Cs2PbZnBr6 in Pmm2, orthorhombic, external pressure of 2 GPa | DFT (r2SCAN) | calculated lowest direct band-gap energy E_dir 2.280 eV
rutile-type ZrO2 | DFT (PBE) | E_form -3.34 eV/atom [lab value: ZrO2 (phase not stated): formation enthalpy -1100.6 kJ/mol (298 K)]
Fe6PtNi in P4/mmm, tetragonal, [100] axis strained uniaxially by -1.5% | DFT (PBEsol) | length of lattice vector c 6.328 angstrom | D_calc 10.38 g cm⁻³ | average nearest-neighbor distance 2.465 angstrom | shortest bond length from Pt to its first coordination sphere 2.547 angstrom | maximum first-shell bond length around platinum 3.164 angstrom | mean transverse strain ε_trans 0.652 %
Y3In3AlGaN8 in Cm, monoclinic, [001] axis strained uniaxially by -1.2% | DFT-LDA | maximum first-shell bond length around aluminum 2.207 angstrom | mean transverse strain ε_trans 0.356 %
CoFe in P-3m1, trigonal, under biaxial strain of -1% in the (10-10) plane | DFT (PBEsol) (remark: doubtful) | V/N 10.1 Å3/atom [lab value: unstrained CoFe (Pm-3m): volume 11.66 Å³/atom (diffraction)]
rock-salt ZnO in Fm-3m, cubic, under biaxial strain of +1% in the (001) plane | DFT-LDA (remark: without LO-TO splitting) | top zone-centre optical mode 289 1/cm [lab value: ZnO (P63mc): highest zone-centre phonon 552 cm⁻¹ (the silent B1 mode, at 10 K, by inelastic neutron scattering, on a single crystal)]
GeSi2 in C2/m, -1.5% uniaxial strain along [100] | DFT (PBE) | maximum first-shell bond length around silicon 2.428 angstrom | mean transverse strain ε_trans 0.328 %
Ba2PbSn3O9 in P4/mmm, at 2.5 GPa | DFT (r2SCAN) | calculated lowest direct band-gap energy E_dir 2.586 eV
ZrSnAs2I2 in P2/m, monoclinic | DFT-LDA | DOS near EF (about ±0.2 eV) 0.592 states/eV per atom
SnMgS2 in P4mm, tetragonal, external pressure of 2 GPa | vdW-DF | calculated band gap Eg 0.24 eV
Ru7B3 in P6_3mc, hexagonal, under biaxial strain of -2% in the (10-10) plane | DFT (PBEsol) | V/N 11.0 Å3/atom [lab value: unstrained Ru7B3 (P63mc): volume 11.37 Å³/atom (diffraction)]
ordered Sn0.2Si0.8C in R3m, rhombohedral, under biaxial strain of -0.75% in the (10-10) plane | PET-MAD-S 1.6 (machine-learned potential) | V/N 11.3 Å3/atom